According to r2SCAN+D3(BJ), a two-dimensional crystal of Ni5AlSe2 (I4/mmm) (1 ML) has a calculated band gap of 0.00 eV.
Measurements on CuGaS2 (I-42d) find a band gap of 2.4 eV (chalcopyrite, 300 K). At the DFT-HSE06 level, chalcopyrite CuGaS2 (I-42d) shows a calculated maximum gap around the Fermi energy of 2.180 eV and a calculated energy gap between occupied and unoccupied states of 2.180 eV.
According to r2SCAN+SOC, the (101) surface of ScAgTe2 (P-421m) (15.1 Å film) (remark: doubtful: it includes the strain energy of another functional's geometry) has a surface formation energy of 0.47 J/m^2.
According to MVS, Cd substituting for Zn (site 2 of 5) in Ag3CuZn12 (P4/mmm) (8.33% Cd) has a density of states within about 0.4 eV of the Fermi energy of 0.243 states/eV per atom.
According to DFT-r2SCAN, a tin substitutional on molybdenum in HfZrMoN3 (P6_3mc) (1 of 8 replaced) has a substitutional energy of 2.89 eV.
As measured, CdHgC4N4S4 (I-4) has a band gap of 3.27 eV. According to DFT-r2SCAN, CdHgC4N4S4 (P1) has a calculated maximum gap around the Fermi energy of 2.847 eV and a calculated energy gap between occupied and unoccupied states of 2.847 eV.
According to DFT-HSE06, the Ti3Ru (100) surface (Immm) (9.2 Å slab) has a calculated band gap of 0.00 eV.
At the MACE-MPA-0 (machine-learned potential) level, the Hf2NiGe2 (010) surface (C2/m) (5.9 Å slab) shows a surface formation energy of 1.89 J/m^2.
According to AM05, Ga5AlP2As4 (Cm) (remark: doubtful: it includes the strain energy of another functional's geometry) has a ΔHf of -0.37 eV atom⁻¹.
According to DFT-PBEsol, the (010) surface of KNaC2 (Pnma) (5.4 Å film) has an IP of 4.12 eV.
According to DFT-PBEsol, a neutral scandium-site vacancy (3-fold site) in Sc3N2 (P-3m1) (supercell of 35 atoms, under scandium-rich conditions) has a ΔEf of 3.59 eV.
At the DFT-PBEsol level, MgZnSnO4 (Imma) shows a ΔHf of -1.97 eV atom⁻¹.
According to HISS, Pd9CuBi2 (P4/mmm) has a density of states within about 0.4 eV of the Fermi energy of 0.392 states/eV per atom.
At the DFT-r2SCAN level, VNbO4 (Cmm2) (remark: doubtful: it includes the strain energy of another functional's geometry) shows a ΔHf of -2.81 eV atom⁻¹.
At the DFT-PBEsol level, Co2AuCu3Sn6 (P312) shows a unit cell dimension a of 7.040 Å and a unit-cell parameter c of 5.107 Å.
At the DFT-PBEsol level, the ordered In0.6Al0.4P (100) surface (C2) (18.1 Å slab) shows a conduction band minimum below the vacuum level of 4.11 eV.
At the DFT-PBEsol level, YGa3 (C2/m) shows a density of states within about 0.4 eV of the Fermi energy of 0.326 states/eV per atom.
According to DFT-r2SCAN, a nickel substitutional on palladium in PdGa4Al (I4/mcm) (1 of 4 replaced) has a unit cell dimension a of 6.352 Å, a unit-cell parameter c of 9.836 Å, a ⟨d⟩ from the doped site to its 10 NNs of 2.561 Å and a change in cell volume per atom of -1.898 %.
According to r2SCAN+rVV10, a nitrogen substitutional on oxygen (3-fold site) in MgRh2BiO6 (R3) (1 of 24 replaced) has a density of states within about 0.4 eV of the Fermi energy of 0.249 states/eV per atom.
At the rev-vdW-DF2 level, a neutral hydrogen interstitial in TaW3S3Se5 (P3m1) (36-atom host supercell, chemical potentials taken from the elemental phases) shows a ΔEf of -0.65 eV.
At the DFT-r2SCAN level, a vanadium substitutional on molybdenum (site 1 of 2) in TiP-type molybdenum monocarbide (1 of 16 replaced) shows a unit cell dimension a of 2.911 Å, a unit-cell parameter c of 11.32 Å, a ⟨d⟩ from the doped site to its 6 NNs of 2.165 Å and a change in cell volume per atom of -0.619 %.
At the DFT-r2SCAN level, ScInGaN3 (C2) shows a calculated maximum gap around the Fermi energy of 2.422 eV and a calculated energy gap between occupied and unoccupied states of 2.422 eV.
According to DFT-r2SCAN, a lutetium substitutional on silver in silver gallium ditelluride (AgGaTe2) (I-42d) (1 of 8 replaced) (remark: doubtful) has a substitutional energy of -0.36 eV.
At the MACE-MPA-0 (machine-learned potential) level, MnFeAl2 (Fm-3m) shows a bulk modulus B of 105 GPa.
At the DFT-r2SCAN level, WAl5 (C2/c) shows a density of states within about 0.4 eV of the Fermi energy of 0.250 states/eV per atom.
At the r2SCAN+rVV10 level, the TaNbMoMn (110) surface (P4mm) (6.6 Å slab) shows a maximum spin magnetic moment on a single atom of 3.426 μ_B.
According to HISS+SOC, a (110) film of Cs2RbScF6 (about 13 Å thick (on the ordered crystal's own axes)) has a calculated direct gap Eg,dir of 8.316 eV.
At the DFT-HSE06 level, the MgZn2S2Te (100) surface (Imm2) (10.0 Å slab) shows a calculated band gap of 2.54 eV.
At the HSE12s level, a silver substitutional on rhodium in IrRh2Co4 (C2/m) (1 of 10 replaced) shows a density of states within about 0.4 eV of the Fermi energy of 0.325 states/eV per atom, a spin polarisation near the Fermi level of -22.93 %, a total magnetization of the cell of 53.96 μ_B and a maximum spin magnetic moment on a single atom of 2.513 μ_B.
According to DFT-HSE06, the RhPt (101) surface (P4/nmm) (10.2 Å slab) (remark: doubtful: it includes the strain energy of another functional's geometry) has a surface formation energy of 2.23 J/m^2.
According to PET-MAD-S 1.6 (machine-learned potential), an aluminum substitutional on gallium in Ba2Mg2Ga (P-1) (1 of 6 replaced) has a substitutional energy of 0.51 eV.
At the TM level, LaRh (P2_1/m) shows a volume per atom of 23.2 A^3/atom.